DFT results

At the PBEsol+SOC level, trigonal YMn2O6 (P-31m, No. 162) shows a magnetic moment of 0.56 μB/atom.
At the DFT (LDA) level, monoclinic Fe9Ge (C2/m, No. 12) (P = 5 GPa) shows a magnetic moment of 1.98 μB/atom.
At the DFT-PBEsol level, cubic Mg2NiAu (Fm-3m, No. 225) (fixed Mg2NiCu cell) shows a magnetic moment of 0.00 μB/atom.
At the WC level, tetragonal Co4Rh (I4/m, No. 87) ((001) in-plane biaxial strain of +2%, no out-of-plane cell relaxation) shows a magnetic moment of 1.55 μB/atom.
At the HISS level, monoclinic WV2S5Te (Cm, No. 8) (fixed WMo2S5Te cell) shows a magnetic moment of 0.22 μB/atom.
At the revTPSS level, rhombohedral SrRuPb2O6 (R-3, No. 148) shows a magnetic moment of 0.19 μB/atom.
At the DFT-PBEsol level, tetragonal Sc6Co2Ni3Pt (I4mm, No. 107) shows a magnetic moment of 0.05 μB/atom.
At the DFT (r2SCAN) level, tetragonal Ni8Ga (I4/mmm, No. 139) shows a magnetic moment of 0.47 μB/atom.
At the hybrid DFT (HSE06) level, CsCoS2 (Immm) (-1.2% uniaxial strain along [001]) shows a magnetic moment of 1.00 μB/atom.
According to DFT (LDA), Cu3Au-type MnPd3 has a magnetic moment of 1.11 μB/atom.
According to hybrid DFT (HSE06), cubic Mn2CoSn (F-43m, No. 216) (remark: doubtful: the run may have ended in a false, metastable or unconverged electronic or spin state) has a magnetic moment of 2.26 μB/atom. When it is measured, the saturation moment per atom is 0.745 μB (polycrystal, 5 K, SQUID).
According to DFT (r2SCAN), trigonal BaCoSiO6 (P312, No. 149) (remark: not the ground state) has a magnetic moment of 0.33 μB/atom.
According to LDA (VWN), HfPd2Mn (I4/mmm) has a magnetic moment of 0.88 μB/atom.
At the hybrid DFT (HSE06) level, tetragonal FeRh2In (P4/mmm, No. 123) (P = 6 GPa) shows a magnetic moment of 1.28 μB/atom.
According to DFT-PBEsol, SrMnRuP2 (I-4m2) (remark: not the ground state) has a magnetic moment of 0.20 μB/atom.
At the DFT (LDA) level, tetragonal Pb2Fe2OS2F2 (I4/mmm, No. 139) ((001) in-plane biaxial strain of -3%, no out-of-plane cell relaxation) shows a magnetic moment of 0.72 μB/atom.
At the mTASK level, A15 Fe ((001) in-plane biaxial strain of +2.4%, no out-of-plane cell relaxation) shows a magnetic moment of 2.92 μB/atom. As measured, unstrained Fe (bcc, Im-3m) has a saturation moment per atom of 2.219 μB (extrapolated to 0 K).
At the GAM level, monoclinic RbFeS2 (C2/c, No. 15) (fixed RbFeSe2 cell) shows a magnetic moment of 0.00 μB/atom.
At the r2SCAN+rVV10 level, tetragonal La2Co2PbSi (P4mm, No. 99) shows a magnetic moment of 0.50 μB/atom.
At the hybrid DFT (HSE06) level, hexagonal CsNdS2 (P6_3/mmc, No. 194) shows a magnetic moment of 0.75 μB/atom.
At the LDA+U level, rhombohedral CaMn3O6 (R3, No. 146) shows a magnetic moment of 0.10 μB/atom.
According to PBEsol+SOC, orthorhombic LaCo2As2 (Fmmm, No. 69) has a magnetic moment of 0.34 μB/atom. As measured, LaCo2As2 (I4/mmm) has a saturation moment per atom of 0.2 μB (single crystal, 2 K, magnetization against field).
According to DFT (LDA), tetragonal Co2Ni3Ag (P4/mmm, No. 123) ((001) in-plane biaxial strain of -0.75%) has a magnetic moment of 0.91 μB/atom.
According to DFT (LDA), Re3S3Se2Te (P3m1) has a magnetic moment of 0.01 μB/atom.
At the rMS-RPBEl level, orthorhombic NbTiFe (Imma, No. 74) (remark: doubtful: it relaxed to a cell whose proportions differ from the given one's by over 8%) shows a magnetic moment of 0.14 μB/atom.
According to MVS, triclinic TiAgF6 (P-1, No. 2) ((001) in-plane biaxial strain of +1.5%) has a magnetic moment of 0.12 μB/atom.
According to WC, MnCoNiZn (F-43m) has a magnetic moment of 1.03 μB/atom.
At the hybrid DFT (HSE06) level, orthorhombic FeNbO4 (Pnc2, No. 30) (fixed ScNbO4 cell) shows a magnetic moment of 0.83 μB/atom.
At the hybrid DFT (HSE06) level, tetragonal Sc2HfVO (P4/mmm, No. 123) (fixed Sc2HfNbO cell) shows a magnetic moment of 0.48 μB/atom.
At the HSEsol level, trigonal Fe2In3 (P-3m1, No. 164) shows a magnetic moment of 1.02 μB/atom.
At the DFT-PBEsol level, tetragonal VTl2F4 (I4/mmm, No. 139) ((001) in-plane biaxial strain of +2.4%) shows a magnetic moment of 0.41 μB/atom.
At the hybrid DFT (HSE06) level, rhombohedral La6IrO12 (R-3, No. 148) ([0001] axis strained uniaxially by +2.4%) shows a magnetic moment of 0.16 μB/atom.